Calculations on FeB-type MnB with revTPSS yield a lattice constant a of 5.398 Å, a lattice constant b of 2.961 Å and a lattice constant c of 4.081 Å. Experimentally, MnB (Pnma) has a = 5.58, b = 2.98, c = 4.15 Å (room-temperature XRD, on the paper's own axes). Calculations on Ni3Sn-type LaAl3 (P63/mmc) with optB88-vdW yield a volume of 22.5 Å³ per atom.